Simulation summary

crystal; symmetry; system; method; remark; top zone-centre optical mode [cm-1]; measured
Al2NiCo2; No. 160; -; PBEsol; without LO-TO splitting; 401; -
Ga3AlP2Sb2; P3m1; -; PBEsol; without LO-TO splitting; 411; -
ordered Si0.5Ge0.5; No. 4; -2% axial strain in the [100] direction; PBEsol; without LO-TO splitting; 480; Si0.5Ge0.5 (diamond-type random alloy, Fd-3m): highest zone-centre phonon = 490 cm⁻¹ (film, 300 K, Raman scattering)
BaSiF6; No. 166; -; PBEsol; without LO-TO splitting; 709; -
Hf3GeO8; No. 121; -; PET-OMAD-S (machine-learned potential); without LO-TO splitting; 736; -
V2MgS6; No. 12; +1.5% isotropic strain within the (001) plane; r2SCAN; without LO-TO splitting; 539; -
HgZn4S4Se; Imm2; -; PET-OMat-S (machine-learned potential); without LO-TO splitting; 304; -
B7NP6; No. 119; -; r2SCAN; without LO-TO splitting; 878; -